According to PET-OMat-S (machine-learned potential), monoclinic CdHgVO₄ (cadmium mercury vanadium oxide) [Cm] has a bulk modulus of 94 GPa.
At the DFT (PBEsol) level, hexagonal Hf-Rh-Pt compound HfRhPt [P6₃/mmc] (remark: without LO-TO splitting) shows a top optical phonon of 183 cm-1.
At the r²SCAN+SOC level, tetragonal Mg-Ta-Au compound MgTaAu₂ [I4/mmm] shows a density of states within about 0.2 eV of the Fermi level of 0.483 states/eV per atom and a mean Fermi velocity of 4.995 10⁵ m/s.
At the DFT (PBEsol) level, Hg2SeTe [R3m] (+3% biaxial strain in the (11-20) plane) shows a computed band gap of 0.0 eV.
Measurements on unstrained Mg2SiO4 (spinel, Fd-3m) find a highest zone-centre phonon of 837 cm⁻¹ (powder, micro-Raman). At the DFT (PBEsol) level, Mg2SiO4 [P-3m1] (+3.6% uniaxial strain along [11-20], other dimensions held) (remark: without LO-TO splitting) shows a top optical phonon of 941 cm-1.
At the MS0 level, In3NAs2 [P3m1] (+2% biaxial strain in the (10-10) plane) shows a volume of 24 Å³/atom.
According to GFN1-xTB (tight binding), rutile ruthenium dioxide (+3% biaxial strain in (110), no Poisson relaxation) has a lowest optical phonon at the zone centre (negative if imaginary) of 95.66 cm⁻¹.
According to DFT (PBEsol), tetragonal LuZnNO [P4/mmm] (remark: without LO-TO splitting) has a top optical phonon of 564 cm-1.
According to vdW-DF3-opt2, rhombohedral Al-Ga compound AlGa [R3̄m] has a computed band gap of 0.0 eV.
According to PET-OMAD-S (machine-learned potential), hexagonal Re-Ru compound Re₃Ru₅ [P6̄m2] has an elastic constant C44 of 149.0 GPa, a Poisson's ratio (Hill average) of 0.290, a longitudinal speed of sound in a polycrystal of 5.806 km/s, a transverse speed of sound in a polycrystal of 3.156 km/s and an elastic Debye temperature of 437.3 K.
At the HSE06 hybrid DFT level, YAgO [P4/nmm] shows a bulk modulus of 71 GPa.
At the DFT (PBEsol) level, cubic Hf-Ru-In compound HfRu₂In [Fm3̄m] shows a lowest optical phonon at the zone centre (negative if imaginary) of 145.9 cm⁻¹, an electron-phonon coupling constant λ of 0.468 and an electrons' mean free path at 300 K of 3.790 nm.
According to PET-MAD-S 1.6 (machine-learned potential), tetragonal YSc₂InN₄ (yttrium scandium indium nitride) [I4/mmm] has a shear modulus (Hill average) of 122.5 GPa, a Young's modulus (Hill average) of 300.2 GPa, an elastic constant C11 of 331.0 GPa, an elastic constant C12 of 93.04 GPa, an elastic constant C13 of 113.6 GPa and an elastic constant C33 of 337.6 GPa.
According to HISS, InGa5B2Sb8 [R3m] (-2% uniaxial strain along [11-20]) has an energy relative to the unstrained cell of 3.053 meV/atom and a uniaxial stress, positive in tension of -2.021 GPa.
According to MN12-L, orthorhombic BeZnTe₂ (beryllium zinc telluride) [Pmc2₁] (remark: doubtful) has a mean electron mass of 0.32 m_e.
According to SOGGA, monoclinic Sc₂SnSe₂S₂ [Cm] (remark: doubtful: the gap is so narrow that the bands may be crossed or inverted) has a computed band gap of 0.1 eV.